Calculated properties

With HSEsol, we obtain for ZnHgSTe (space group No. 160) a computed band gap of 0.56 eV.

With HSE06@PBE, we obtain for Al₃InO₆ (space group No. 146) (ordering with R3 symmetry, 50% of pairs unlike) a computed band gap of 5.18 eV.

Calculations on SnGeSeTe (space group No. 26) with GW (G₀W₀@PBE) yield a computed band gap of 0.57 eV.

Calculations on TaVC₂ (space group No. 166) (+0.5% equibiaxial strain in (0001)) with PBE yield a computed band gap of 0.00 eV.

Calculations on calcite-type FeBO₃ ([0001] axis strained uniaxially by -0.8%) with PBEsol (remark: not the ground state) yield a computed band gap of 0.00 eV.

Calculations on LuYSi₂O₇ (space group No. 5) ([001] axis strained uniaxially by +1.6%) with HSE06@PBE yield a computed band gap of 6.67 eV.

With PBE, we obtain for Zn₆S₃Se₂Te (space group No. 123) a computed band gap of 0.00 eV.

Calculations on MoPt5 (space group Cm) with rSCAN yield a computed band gap of 0.00 eV.

With PBE, we obtain for a sheet of PtHfS₂Te₂ (+1.5% uniaxial strain along the shortest lattice vector, other dimensions fixed) a computed band gap of 0.00 eV.

Calculations on BPS₄ (space group No. 23) (+1.2% equibiaxial strain in (001)) with HSE06@PBE yield a computed band gap of 3.12 eV. In experiments on unstrained BPS4 (alloy, Ibam), the band gap is 3.3 eV (UV-vis-NIR spectroscopy).

With B3LYP, we obtain for ZnCdO₂ (space group No. 26) a computed band gap of 1.91 eV.

With r2SCAN, we obtain for In₂Cd₃GeO₈ (space group No. 8) ([100] axis strained uniaxially by -3%) a computed band gap of 0.85 eV.

With r2SCAN, we obtain for SnGeSe₂ (space group No. 166) a computed band gap of 0.00 eV.

Calculations on BaSrZr2O6 (space group Fm-3m) (at 4 GPa) with HSE06@PBE yield a computed band gap of 5.20 eV.

Calculations on Na₆S₅O (space group No. 143) (+2% axial strain along [11̄00] at fixed cross-section) with PW91 yield a computed band gap of 0.97 eV.

Calculations on ZnCdSn₂O₄ (space group No. 123) with HSEsol yield a computed band gap of 0.00 eV.